{"formula": "3R-GaSe", "case": "(0001)-plane biaxial strain: +1%", "xc": "PET-MAD-S 1.6+D3(BJ) (machine-learned potential)", "remark": "without LO-TO splitting", "highest Γ-point phonon frequency [cm⁻¹]": 301, "observed": "unstrained GaSe (γ, R3m): highest zone-centre phonon 307.4 cm⁻¹ (single crystal, 298 K, A1 mode, Raman scattering)"}
{"formula": "Sc2YN3", "sg": "Immm", "xc": "PET-OMat-S (machine-learned potential)", "remark": "without LO-TO splitting", "highest Γ-point phonon frequency [cm⁻¹]": 531}
{"formula": "HgIn", "sg": "P-6m2", "xc": "DFT (PBE)", "remark": "without LO-TO splitting", "highest Γ-point phonon frequency [cm⁻¹]": 98}
{"formula": "GaAlAsSb", "sg": "R3m", "case": "+2.25% shear strain between [0001] and [1-100]", "xc": "DFT (PBEsol)", "remark": "without LO-TO splitting", "highest Γ-point phonon frequency [cm⁻¹]": 351}
{"formula": "MgGeZnO3", "sg": "P3m1", "case": "on the lattice of MgCdZnO3", "xc": "DFT (PBEsol)", "remark": "without LO-TO splitting", "highest Γ-point phonon frequency [cm⁻¹]": 529}
{"formula": "ScBN2", "sg": "R-3m", "xc": "DFT (PBEsol)", "remark": "without LO-TO splitting", "highest Γ-point phonon frequency [cm⁻¹]": 736}
{"formula": "GeSe", "case": "2D slab, biaxial in-plane strain ε = +1.5%", "xc": "DFT (PBE)", "remark": "without LO-TO splitting", "highest Γ-point phonon frequency [cm⁻¹]": 235}
{"formula": "CdTe", "sg": "P6_422", "xc": "DFT-LDA", "remark": "without LO-TO splitting", "highest Γ-point phonon frequency [cm⁻¹]": 177, "observed": "CdTe (F-43m): highest zone-centre phonon 141 cm⁻¹ (Raman scattering)"}
{"formula": "WMoTe4", "case": "2D slab", "xc": "DFT (PBEsol)", "remark": "without LO-TO splitting", "highest Γ-point phonon frequency [cm⁻¹]": 287}
{"formula": "BAlN2", "sg": "P-6m2", "xc": "DFT (PBE)", "remark": "without LO-TO splitting", "highest Γ-point phonon frequency [cm⁻¹]": 1189}
{"formula": "wurtzite InP", "xc": "PET-OMat-S (machine-learned potential)", "remark": "without LO-TO splitting", "highest Γ-point phonon frequency [cm⁻¹]": 312, "observed": "InP (F-43m): highest zone-centre phonon 304 cm⁻¹ (at room temperature, by Raman scattering, on a single crystal)"}
{"formula": "CuAu-ordered InGaP2", "sg": "P-4m2", "case": "-0.75% uniaxial strain parallel to [110]", "xc": "GFN1-xTB (tight binding)", "remark": "without LO-TO splitting", "highest Γ-point phonon frequency [cm⁻¹]": 335, "observed": "unstrained InGaP2 (alloy, F-43m): highest zone-centre phonon 372 cm⁻¹ (infrared transmission)"}
{"formula": "Al4Se3S", "sg": "P3m1", "xc": "PBE+D3(BJ)", "remark": "without LO-TO splitting", "highest Γ-point phonon frequency [cm⁻¹]": 471}
{"formula": "CsH2PO4", "sg": "P2_1", "case": "(001)-plane biaxial strain: -0.8%", "xc": "r2SCAN meta-GGA", "remark": "without LO-TO splitting", "highest Γ-point phonon frequency [cm⁻¹]": 2903, "observed": "unstrained CsH2PO4 (P21): highest zone-centre phonon 2680 cm⁻¹ (80 K, Raman)"}
{"formula": "TaVN2", "sg": "P3m1", "xc": "PET-OMat-S (machine-learned potential)", "remark": "without LO-TO splitting", "highest Γ-point phonon frequency [cm⁻¹]": 562}
{"formula": "rock-salt CaS", "sg": "Fm-3m", "xc": "r2SCAN meta-GGA", "remark": "without LO-TO splitting", "highest Γ-point phonon frequency [cm⁻¹]": 229, "observed": "highest zone-centre phonon 229 cm⁻¹ (single crystal, infrared reflection)"}
{"formula": "Cu2O", "sg": "Pn-3m", "case": "+1.5% biaxial strain in the (001) plane, other dimensions held", "xc": "DFT (PBEsol)", "remark": "without LO-TO splitting", "highest Γ-point phonon frequency [cm⁻¹]": 623, "observed": "unstrained Cu2O (Pn-3m): highest zone-centre phonon 79 meV (Γ4- (Γ15-) mode)"}
{"formula": "CrNi4", "sg": "I4/m", "xc": "SevenNet-0 (machine-learned potential)", "remark": "without LO-TO splitting", "highest Γ-point phonon frequency [cm⁻¹]": 276}
{"formula": "RuSi2", "sg": "Fm-3m", "xc": "r2SCAN meta-GGA", "remark": "without LO-TO splitting", "highest Γ-point phonon frequency [cm⁻¹]": 263}
{"formula": "AgZr2", "sg": "I4/mmm", "xc": "PET-OMAD-S (machine-learned potential)", "remark": "without LO-TO splitting", "highest Γ-point phonon frequency [cm⁻¹]": 203}
{"formula": "Cd5HgS2Se4", "sg": "P3m1", "xc": "PET-OMat-S (machine-learned potential)", "remark": "without LO-TO splitting", "highest Γ-point phonon frequency [cm⁻¹]": 270}
{"formula": "RbAgI2", "sg": "P-3m1", "xc": "r2SCAN meta-GGA", "remark": "without LO-TO splitting", "highest Γ-point phonon frequency [cm⁻¹]": 97}
{"formula": "BiGa2N3", "sg": "P3m1", "case": "in the InGa2N3 lattice", "xc": "DFT (PBE)", "remark": "without LO-TO splitting", "highest Γ-point phonon frequency [cm⁻¹]": 725}
{"formula": "Pb2ZrHfO6", "sg": "Amm2", "xc": "MACE-MPA-0 (machine-learned potential)", "remark": "without LO-TO splitting", "highest Γ-point phonon frequency [cm⁻¹]": 737}